Computed values

In experiments on PtU (Cmcm), the saturation moment per atom is 0.113 μB (CrB type).
Q: What does r2SCAN meta-GGA give for orthorhombic PtU (Cmcm) (remark: doubtful: this method may have relaxed the cell to another structure than the given one)?
A: The net magnetic moment μ is 0.61 μB per atom.

Q: What does HSE06 hybrid DFT give for the tetragonal FePt2Zn(110) surface (P4/mmm) (3.9 Å thick)?
A: The net magnetic moment μ is 0.99 μB per atom.

Q: What does r²SCAN+rVV10 give for CoPt4Cu7 (P2/m)?
A: The net magnetic moment μ is 0.23 μB per atom.

Q: What does DFT-LDA give for IrNi3Cu2 (P-3m1) (remark: doubtful)?
A: The net magnetic moment μ is 0.15 μB per atom.

Task: estimate the BEEF-vdW result for Ti6MoCo5 (Immm).
Answer: net magnetic moment μ 0.22 μB per atom

Q: What does rVV10 give for monoclinic MoS4Se2Te2Ti3 (Cm)?
A: The net magnetic moment μ is 0.15 μB per atom.

As measured, BaRuO3 (3C cubic perovskite, Pm-3m) has a saturation moment per atom of 0.16 μB.
Q: What does HSE06 hybrid DFT give for BaRuO3 (Imma) (remark: doubtful)?
A: The net magnetic moment μ is 0.40 μB per atom.

Q: What does HSE06 hybrid DFT give for the (010) surface of BaAgVTe3 (P21/m) (8.5 Å film)?
A: The net magnetic moment μ is 0.33 μB per atom.

Task: estimate the HSE06 hybrid DFT result for CsFe2SbP (Cmcm).
Answer: net magnetic moment μ 1.00 μB per atom

Task: estimate the GGA-PBEsol result for tetragonal Co3Ta (I4/mmm).
Answer: net magnetic moment μ 0.51 μB per atom

Task: estimate the r2SCAN meta-GGA result for the (110) surface of L10 FeNi (P4/mmm) (3.5 Å film).
Answer: net magnetic moment μ 1.87 μB per atom

Q: What does HISS give for the (100) surface of Fe5Co3 (I4/mmm) (4.0 Å film) (remark: doubtful: the cells may be in different spin or electronic states, so their differences needn't come from the stated change)?
A: The net magnetic moment μ is 2.63 μB per atom.